Calculated properties

TaCuS3 (#62) | optB88-vdW | theoretical band gap 0.38 eV; vs measured: band gap = 1.24 eV (photoluminescence)
h-MgO (P63/mmc), +1.5% uniaxial strain along [0001] | GW (G0W0@PBE) | theoretical smallest direct gap 5.368 eV; vs measured: unstrained MgO (cubic, Fm-3m): band gap = 7.5 eV
SnZnAg6 (#25) | PET-OMAD-S (machine-learned potential) (remark: without LO-TO splitting) | top optical phonon 174 cm-1
rock-salt yttrium monoarsenide | AM05 | energy of formation -1.62 eV/atom; vs measured: formation enthalpy = -77.4 kcal/mol (NaCl structure)